In the lab, ZnS (P63mc) shows a bulk modulus of 76 GPa (single crystal). At the PBEsol level, wurtzite ZnS (#186) shows an incompressibility of 79 GPa.
According to r2SCAN, cristobalite-type BAsO4 (I-4) (+1.5% biaxial strain in the (001) plane, other dimensions held) has a mean distance to the closest neighbouring atom of 1.511 angstrom, a minimum first-shell distance around B of 1.474 angstrom and a longest center-to-vertex distance in the B coordination polyhedron of 1.474 angstrom.